{"compound": "hexagonal AlIn2La6", "space_group": "#189", "system": "(10-10) facet, film thickness 7.3 Å", "method": "HSE12s", "remark": "doubtful: it includes the strain energy of another functional's geometry", "surface energy σ [J/m^2]": 0.9}
{"compound": "tetragonal Ag4BaSb2", "space_group": "#136", "system": "(100) facet, film thickness 12.7 Å", "method": "HSEsol", "E_vac − E_F [eV]": 4.3}
{"compound": "rhombohedral In2Li3", "space_group": "#166", "method": "PET-OMat-S (machine-learned potential)", "average volume per atom [Å3/atom]": 19, "lab value": "volume = 19.18 Å³/atom (diffraction)"}
{"compound": "Ir3Sn4", "system": "(10-11) film, about 7 Å thick, with Ge for the outermost Sn", "method": "DFT (r2SCAN)", "remark": "doubtful", "density of electronic states g(E) within roughly 0.2 eV on either side of the Fermi level [states/eV per atom]": 0.447}
{"compound": "tetragonal Au4Ca3Sr", "space_group": "#123", "system": "point defect H(i) (q = 0), 32-atom simulation cell", "method": "DFT (r2SCAN)", "density of electronic states g(E) within roughly 0.4 eV on either side of the Fermi level [states/eV per atom]": 0.561}
{"compound": "trigonal tin dioxide", "space_group": "#164", "system": "2D form, 3-layer", "method": "rev-vdW-DF2", "cleavage energy E_cl [J/m^2]": 0.3}
{"compound": "W2Rh3Zn", "space_group": "P4/mmm", "system": "(110) surface, 7.8 Å film", "method": "r²SCAN+SOC", "remark": "doubtful: it includes the strain energy of another functional's geometry", "surface energy σ [J/m^2]": 2.8}
{"compound": "tetragonal ZrY2P3", "space_group": "#139", "system": "(100) facet, film thickness 7.7 Å", "method": "DFT (r2SCAN)", "E_vac − E_F [eV]": 3.6}
{"compound": "Al5Cu", "system": "(110)-oriented film, approximately 9 Å thick, {111} in cubic notation, with gallium replacing the outermost aluminum", "method": "DFT (r2SCAN)", "density of electronic states g(E) within roughly 0.2 eV on either side of the Fermi level [states/eV per atom]": 0.374}
{"compound": "orthorhombic TiTl2O3", "space_group": "#62", "system": "(100) facet, film thickness 18.9 Å", "method": "N12-SX", "remark": "doubtful: the cells may differ in a second way, such as a distortion that only some of them made, so their differences needn't come from the stated change", "calculated E_g (direct) [eV]": 3.195}
{"compound": "hexagonal lanthanum platinum bismuthide", "space_group": "#186", "system": "point defect v(La) (q = 0), 54 atoms per supercell, pure elements as reference", "method": "r²SCAN+SOC", "remark": "doubtful: it includes the strain energy of another functional's geometry", "energy of formation [eV]": 3.7}
{"compound": "GaTi2N", "system": "(11-20)-oriented film, ≈9-Å-thick layer, indices in the ordered crystal's lattice basis", "method": "DFT-PBEsol", "density of electronic states g(E) within roughly 0.2 eV on either side of the Fermi level [states/eV per atom]": 0.613}
{"compound": "monoclinic RuMoNb3", "space_group": "#15", "system": "point defect W(Mo), substitution level 1/6", "method": "hybrid DFT (HSE06)", "density of electronic states g(E) within roughly 0.4 eV on either side of the Fermi level [states/eV per atom]": 0.336}
{"compound": "tetragonal Cd7NaO8", "space_group": "#123", "system": "well-separated dopants", "method": "DFT (LDA)", "remark": "doubtful: it includes the strain energy of another functional's geometry", "pair binding energy (negative = bound) [eV]": 0.320}
{"compound": "La2Cu3Si", "space_group": "P63/mmc", "system": "(10-10) surface, 4.8 Å film", "method": "r²SCAN+rVV10", "E_vac − E_F [eV]": 2.5}
{"compound": "Ta2WGe6", "space_group": "C222", "system": "(001) surface, 20.1 Å film", "method": "rev-vdW-DF2", "E_vac − E_F [eV]": 4.4}